[r2SCAN meta-GGA] tetragonal Cs2UO4 in No. 139: theoretical least direct gap = 2.08 eV, theoretical band gap with spin-orbit coupling = 1.54 eV
[r2SCAN meta-GGA] langasite-type La3Ga5SnO14: theoretical least direct gap = 4.21 eV, theoretical band gap with spin-orbit coupling = 4.11 eV [lab value: band gap 4.6 eV (langasite family), band gap 4.6 eV (UV-vis absorption edge)]
[r2SCAN+U] rhombohedral Ba4CaMn2MoO12 in No. 160: theoretical least direct gap = 2.37 eV
[r2SCAN meta-GGA] double perovskite LiBa2ReO6 in Fm-3m: theoretical least direct gap = 2.35 eV, theoretical band gap with spin-orbit coupling = 2.28 eV
[r2SCAN+U] tetragonal Cu2MnF8 in No. 121: theoretical least direct gap = 0.45 eV
[r2SCAN meta-GGA] trigonal MgZn2As2 in No. 164: theoretical least direct gap = 1.23 eV
[r2SCAN meta-GGA] antiperovskite Mg3AsN in Pm-3m: theoretical least direct gap = 2.08 eV
[r2SCAN+U] Rh2O3(II)-type Fe2O3 in No. 60: theoretical least direct gap = 2.19 eV [lab value: Fe2O3 (corundum, R-3c): smallest direct gap 2.58 eV (photoelectrochemical spectral response)]